First-principles data

Formula & Space group & System & Functional & Result & measured \\
\hline
CaMgPb & Pnma & - & r²SCAN & ΔH_f -0.58 eV atom⁻¹ & - \\
CsK3F4 & I-43m & - & HSE06 with spin-orbit coupling & difference between the direct and fundamental band gaps (HSE06+SOC) 0.01 eV; SOC-induced band gap narrowing (HSE06) 0.03 eV & - \\
MnCoSb2 & No. 164 & transition: Curie & r2SCAN linear response, mean field & mean-field Curie temperature from linear-response theory 818 K & - \\
KAgS & No. 129 & - & r²SCAN & calculated smallest direct gap 1.14 eV & - \\
Co2Al5 & No. 194 & - & r²SCAN & mean atomic volume 13.5 Å³ per atom & volume 13.67 Å³/atom (diffraction) \\
CsCuO & Cmcm & - & r2SCAN+rVV10 & net magnetic moment μ 0.00 μB per atom & - \\
molybdenum triiodide & No. 193 & - & r2SCAN+rVV10 & ΔH_f -0.37 eV atom⁻¹ & MoI3 (phase not stated): formation enthalpy -113 kJ/mol \\
Na2CuP & Cmcm & - & PBE & calculated smallest direct gap 0.77 eV & - \\